Computed values

B1 potassium fluoride ((111) plane strained biaxially by +2.4%) was studied in PBEsol+D3(BJ), where its volume equals 18.2 Å³ per atom. When unstrained KF (Fm-3m) is measured, the volume is 19.11 Å³/atom (diffraction).
ScGa3O6 (Cm) was studied in SCAN, where its theoretical smallest direct gap equals 3.452 eV.
Within HSE06@PBE, ordered Cd<sub>0.5</sub>Zn<sub>0.5</sub>Te (P-4m2, tetragonal) is found to have a theoretical band gap of 1.73 eV.
Fe7CoPdNi5 (P4mm) (-1.5% biaxial strain in the (001) plane) was studied in DFT (PBEsol), where its theoretical band gap equals 0.00 eV.
Within HSE06@PBE, ordered AlP<sub>0.875</sub>As<sub>0.125</sub> (R3, rhombohedral) (at the lattice parameters of Ga<sub>8</sub>P<sub>7</sub>As) is found to have a theoretical smallest direct gap of 1.618 eV.
trigonal selenium (uniaxial [11-20] strain of +0.8%) was studied in DFT (LDA), where its theoretical smallest direct gap equals 0.402 eV. Measurements on unstrained Se (P3221) find a smallest direct gap of 1.95 eV (at an unstated temperature).
Within DFT (PBEsol), lanthanum scandate (P3m1, trigonal) (at the lattice parameters of GdScO<sub>3</sub>) is found to have a theoretical smallest direct gap of 4.055 eV. In the lab, unstrained LaScO3 (Pnma) shows a band gap of 6.0 eV (onset of optical conductivity).
Within DFT (PBE), HfVO<sub>4</sub> (Cmmm, orthorhombic) is found to have a longest distance from Hf to its first shell of neighbours of 2.097 Å.
CoAgAl2 (P4/mmm) (-2.4% biaxial strain in the (001) plane) was studied in DFT (LDA), where its volume equals 13.1 Å³ per atom.
γ-CuTi-type TiAg was studied in PW91, where its density of states within about 0.2 eV of the Fermi level equals 0.469 states/eV per atom.
Within DFT (PBEsol), HfW3Mo2N6 (P-3m1) (at 8 GPa) is found to have a volume of 9.9 Å³ per atom.
Within DFT (r2SCAN), GaSb (Pa-3) is found to have a density of states within about 0.4 eV of the Fermi level of 0.122 states/eV per atom.
Within PET-OMat-S (machine-learned potential), ordered Sn<sub>0.2</sub>Si<sub>0.8</sub> (C2, monoclinic) is found to have a volume of 23.0 Å³ per atom.
ordered Zr<sub>0.5</sub>Ti<sub>0.5</sub>O<sub>2</sub> (I-4m2, tetragonal) ((001) plane strained biaxially by -1%) was studied in DFT (r2SCAN) (remark: without LO-TO splitting), where its highest zone-center phonon frequency equals 683 cm⁻¹. In the lab, unstrained Zr0.5Ti0.5O2 (zirconium titanate, Zr/Ti disordered, Pbcn) shows a highest zone-centre phonon of 790 cm⁻¹ (powder, Raman spectroscopy).
Within DFT (PBEsol), ordered Sn<sub>0.125</sub>Ge<sub>0.875</sub> (P3m1, trigonal) ((0001) plane strained biaxially by +1.5%) is found to have a lattice constant a of 4.148 Å, a lattice constant c of 13.31 Å, a density of 5.248 g/cm³, a mean distance to the nearest neighbour of 2.486 Å, a shortest distance from Ge to its first shell of neighbours of 2.446 Å and a longest distance from Ge to its first shell of neighbours of 2.658 Å.
Within PET-MAD-S 1.6 (machine-learned potential), MgZnO2 (R3m) (+0.8% biaxial strain in the (0001) plane) is found to have an energy relative to the unstrained cell of 1.360 meV/atom and a mean in-plane stress, positive in tension of 2.187 GPa.
Within GW (G₀W₀@PBE), anatase TiO2 (I41/amd) (started as C2/c) is found to have a theoretical smallest direct gap of 3.974 eV. Experimentally, it has a smallest direct gap of 3.98 eV (anatase, experiment quoted from earlier work).
Hf<sub>2</sub>ZrTi<sub>2</sub>N<sub>5</sub> (Imm2, orthorhombic) was studied in DFT (PBEsol), where its longest distance from Hf to its first shell of neighbours equals 2.235 Å.
PbSiO3 (Pm-3m) (+2.25% shear strain between [001] and [110]) was studied in hybrid DFT (HSE06), where its theoretical band gap equals 2.83 eV.
A sheet of TaS2 (+1% biaxial strain in its plane) was studied in DFT (PBEsol), where its lowest optical phonon at the zone centre (negative if imaginary) equals 220.4 cm⁻¹.
Within DFT (LDA), YCo5 (P6/mmm) (-1.5% biaxial strain in the (0001) plane, other dimensions held) is found to have a net magnetic moment of 1.05 μB per atom. When unstrained YCo5 (CaCu5 type, P6/mmm) is measured, the saturation moment per atom is 1.37 μB (1.4 K).
Al3NbO7 (Cmmm) was studied in DFT (PBE), where its density equals 4.050 g/cm³, its mean distance to the nearest neighbour equals 1.895 Å, its lattice constant a equals 6.333 Å, its lattice constant b equals 9.772 Å, its lattice constant c equals 3.788 Å and its mean distance from the Al site to its first shell of neighbours equals 2.161 Å.
Within rVV10, half-Heusler NbRuSb (F-43m, cubic) is found to have a lowest optical phonon at the zone centre (negative if imaginary) of 174.6 cm⁻¹.
Within PBEsol+D3, ordered Cd<sub>0.5</sub>Mg<sub>0.5</sub>Te (P3m1, trigonal) is found to have a volume of 32.7 Å³ per atom.